{"formula": "Mg2Ge2PBi3", "sg": "C2", "case": "+6.75% shear strain between [001] and [010]", "xc": "M11", "theoretical Eg (direct) [eV]": 3.780}
{"formula": "InN2Sc", "sg": "#129", "xc": "vdW-DF", "theoretical Eg (direct) [eV]": 0.708}
{"formula": "barium zinc oxysulfide", "sg": "#186", "xc": "mBJ", "theoretical Eg (direct) [eV]": 3.970}
{"formula": "indium tantalate", "sg": "#65", "case": "[010]–[100] shear strain: +3%", "xc": "HISS", "theoretical Eg (direct) [eV]": 4.990}
{"formula": "GeBi2STe3", "sg": "R3m", "xc": "HSE06", "theoretical Eg (direct) [eV]": 0.454}
{"formula": "Al2InNP2", "sg": "#156", "case": "external pressure of 8 GPa", "xc": "PBE0", "theoretical Eg (direct) [eV]": 1.768}
{"formula": "ClF2Na", "sg": "#194", "xc": "DD-r2SCANH", "theoretical Eg (direct) [eV]": 7.408}
{"formula": "NaCaAt3", "sg": "P63/mmc", "xc": "HSE06", "theoretical Eg (direct) [eV]": 2.456}
{"formula": "GeN4SiZn2", "sg": "#6", "case": "same cell size and shape as Zn2SnSiN4", "xc": "HSE06", "theoretical Eg (direct) [eV]": 1.649}
{"formula": "paraelectric barium aluminate", "xc": "B1WC", "theoretical Eg (direct) [eV]": 5.700, "experimental value": "BaAl2O4 (P63): optical gap = 6.5 eV (roughly, at 10 K, by ultraviolet excitation spectroscopy, on a powder)"}
{"formula": "AuBa2O6Sc", "sg": "#225", "xc": "HISS", "theoretical Eg (direct) [eV]": 3.810}
{"formula": "OSe3Sr4", "sg": "#47", "xc": "HSE06", "theoretical Eg (direct) [eV]": 2.777}